First-principles data

formula & space group & system & method & atomic volume [Å^3/atom] & experiment \\
\hline
zirconium titanium tin phosphide (Zr$_{3}$Ti$_{3}$Sn$_{2}$P) & P-62m & - & DFT-PBEsol & 18.8 & - \\
yttrium scandium gold germanide (YScAu$_{2}$Ge$_{2}$) & P3m1 & - & hybrid DFT (HSE06) & 19.7 & - \\
tantalum molybdenum silicide (TaMoSi) & Fmmm & - & DFT (r2SCAN) & 15.2 & - \\
Li-Tl compound Li$_{3}$Tl & Fm-3m & under 3 GPa & DFT (LDA) & 15.4 & Li3Tl (Fm-3m) at ambient pressure: volume = 18.55 Å³/atom (diffraction) \\
lanthanum palladium manganese germanide (LaPdMnGe$_{2}$) & I-4m2 & under 10 GPa & BEEF-vdW & 18.1 & - \\
V3Nb5 & P4/mmm & - & PET-OMat-S (machine-learned potential) & 16.5 & - \\
vanadium zinc carbide (V$_{6}$Zn$_{2}$C) & I4/mmm & - & DFT (r2SCAN) & 12.6 & - \\
lithium yttrium lutetium arsenide (Li$_{6}$YLuAs$_{4}$) & C2/m & +2% (100) biaxial strain & PET-OMat-S (machine-learned potential) & 17.9 & - \\
calcium magnesium selenide (CaMg$_{5}$Se$_{6}$) & C2/m & -0.5% (100) biaxial strain & r2SCAN+rVV10 & 21.1 & - \\
cadmium mercury zinc telluride (CdHgZn$_{2}$Te$_{4}$) & Cm & - & Stillinger-Weber (force field) & 31.0 & - \\
strontium magnesium zinc germanide (SrMgZn$_{2}$Ge$_{2}$) & P-3m1 & -1.6% (0001) biaxial strain & DFT (r2SCAN) & 20.4 & - \\
barium zinc nitride (BaZn$_{2}$N$_{2}$) & P-3m1 & - & BEEF-vdW & 15.4 & - \\